First-principles data

InGa2As3 (Pm), Pm order with 50% unlike pairs
functional: r2SCAN
formation energy from the elements: -0.41 eV per atom

Ga6TeS2Se3, nanosheet
functional: r2SCAN
remark: doubtful
IP: 6.00 eV

Sr2FeNbO6 (P4/mmm, tetragonal)
functional: LDA
D(E) averaged from about 0.2 eV below to about 0.2 eV above E_F: 0.283 states/eV per atom
spin polarisation of the electronic states near the Fermi level: -37.66 %
largest atomic spin magnetic moment: 2.934 μB

Sc2InGaO6 (R3, rhombohedral), (0001) plane strained biaxially by +1%
functional: LDA
energy relative to the unstrained structure: 2.551 meV per atom
mean biaxial stress (tension positive): 3.641 GPa

cubic LaFeO3 (Pm-3m)
functional: PBE+U
remark: doubtful
average volume per atom: 12.5 Å^3/atom
observed: LaFeO3 (Pnma): volume = 12.11 Å³/atom (diffraction)

SnSb2O6 (R3, rhombohedral)
functional: PBE+D3(BJ)
average volume per atom: 15.0 Å^3/atom

Nb3Ta3PtAl (R3, rhombohedral)
functional: SevenNet-l3i5 (machine-learned potential)
average volume per atom: 17.6 Å^3/atom

TiRuO4 (P-421m, tetragonal), (100) plane strained biaxially by +1%
functional: PBEsol
calculated VBM–CBM gap: 0.00 eV

Ga3Al3N5Sb (P3m1)
functional: PBE+D4
calculated VBM–CBM gap: 0.00 eV

TiMoN2 (P-6, hexagonal), [1-100] axis strained uniaxially by -1.5%
functional: PBEsol
unit cell dimension c: 5.541 Å
calculated density: 7.033 g/cc
mean distance to the closest neighbouring atom: 2.000 Å
minimum distance from Mo to its nearest neighbors: 1.957 Å
longest Mo bond length in the first coordination shell: 2.096 Å
average transverse strain: 0.396 %

Ti2Ag (I4/mmm, tetragonal)
functional: r2SCAN
remark: without LO-TO splitting
highest-frequency Γ mode without LO–TO splitting: 294 cm-1

beta′-MoO3, (001) plane strained biaxially by -0.5%
functional: MACE-MPA-0 (machine-learned potential)
remark: doubtful
energy relative to the unstrained structure: 0.140 meV per atom
mean biaxial stress (tension positive): -0.342 GPa

InI, sheet
functional: TPSS
calculated minimum direct energy gap: 2.099 eV

rutile ZnF2 (P42/mnm, tetragonal)
functional: PBE
remark: without LO-TO splitting
highest-frequency Γ mode without LO–TO splitting: 483 cm-1
observed: highest zone-centre phonon = 522 cm⁻¹ (rutile, single crystal, B2g mode)

MnI2 (C2/m), +2.4% uniaxial strain along [010]
functional: rev-vdW-DF2
remark: doubtful
orientationally averaged effective hole mass (harmonic average): 0.694 m₀

RbNbF3 (Pm-3m, cubic), [110] axis strained uniaxially by +1.2%
functional: PBE
calculated density: 4.732 g/cc
mean distance to the closest neighbouring atom: 2.351 Å
minimum distance from Rb to its nearest neighbors: 3.043 Å
longest Rb bond length in the first coordination shell: 3.117 Å
average transverse strain: -0.634 %

PbGeP2 (I-42d)
functional: PBE
formation energy from the elements: 0.07 eV per atom

YAlO3 (R3m, rhombohedral)
functional: rSCAN
average volume per atom: 12.2 Å^3/atom
observed: YAlO3 (P63/mmc): volume = 12.34 Å³/atom (diffraction)

BaSrZrTiO6 (Pmm2, orthorhombic), (001) plane strained biaxially by +4.5%
functional: PBE+U
remark: doubtful: the result may have an error that comes from the set-up or the analysis
average electron effective mass: 1.17 m₀

MgNb2O6 (P2/c, monoclinic)
functional: HSE06@PBE
calculated VBM–CBM gap: 2.62 eV
observed: MgNb2O6 (Pbcn): optical gap = 4.2 eV (single crystal, 15 K, optical absorption edge)

ordered Hf0.25Zr0.75O2 (P-4m2, tetragonal), [110] axis strained uniaxially by +1.6%
functional: HSE06@PBE
calculated VBM–CBM gap: 6.03 eV

ordered GaTe0.5Se0.5 (P-6m2, hexagonal), ordered, space group P-6m2, 5% unlike pairs
functional: SCAN
remark: doubtful: it includes the strain energy of another functional's geometry
E − E(P-6m2 order, 30% unlike pairs): 0.332 meV per atom

Y2AlBN4 (Cm, monoclinic), pressurized to 2.5 GPa
functional: r2SCAN
calculated VBM–CBM gap: 2.19 eV

In3GaTe4, sheet, +3% biaxial strain in its plane
functional: LDA
average electron effective mass: 0.13 m₀